Computed values

Crystal, Space group, Method, Remark, Calculated band gap Eg [eV], expt.
ZnWN2, P63/mmc, r2SCAN, -, 0.00, -
MnCu3As2, P4mm, r2SCAN, -, 0.00, -
CuNb3O8, Cmcm, HSE06, -, 2.08, CuNb3O8 (P21/c): band gap = 1.3 eV (300 K)
Cd14SnTe16, I-42m, r2SCAN+rVV10, -, 0.34, -
Mg2Zn3Sb4O15, P3c1, HSE06, -, 2.55, -
Mg2ZnBeTe4, Pc, DD-r2SCANH with spin-orbit coupling, -, 3.35, -
ZnGaPS, R3m, G0W0 with spin-orbit coupling, -, 2.98, -
W7Re2B4C7, P3m1, r2SCAN, -, 0.00, -
HfW2N4, Pbcn, DD-r2SCANH with spin-orbit coupling, -, 1.38, -
Sr2La2CoFeO8, Amm2, HSE06, -, 3.81, -
CdZn3O4, P21, DD-r2SCANH with spin-orbit coupling, -, 2.55, "CdZn3O4 (alloy, P63mc): band gap = 2.46 eV (film, near-band-edge luminescence)"
NiPd4InAs, P4/mmm, r2SCAN, -, 0.00, -
SmPaO4, R-3m, r2SCAN, 4f levels left out, 3.69, -
OsIrSiP7, Pc, DD-r2SCANH with spin-orbit coupling, -, 1.37, -
Ba12Zn12ZrSnS28, I4/m, HSEsol, -, 2.52, -
Ga2TeSe, Pmma, HSE06+D3, -, 0.93, "GaTe0.5Se0.5 (alloy, monoclinic, C2/m): band gap = 1.8 eV (nanostructure, photoluminescence)"
BaTiO2(O2), Pna21, HSE06, -, 5.14, -
Ni2FeTaO6, R3, HSE06, -, 3.74, -
Mg3Zn15Ge2F40, P1, HSE06, -, 4.83, -
GdGe26Si26Bi, R3m, HSE06, -, 0.68, -
K3MoO5, C2/c, r2SCAN+U, -, 1.64, -
Ca5Mg4(AsO4)6, I4122, HSE06, -, 5.20, -
BeZnGaAlSbAsTe2, R3m, G0W0 with spin-orbit coupling, -, 1.41, -
2H-WS2, -, HSE06, -, 1.60, "band gap = 1.32 eV (indirect, bulk)"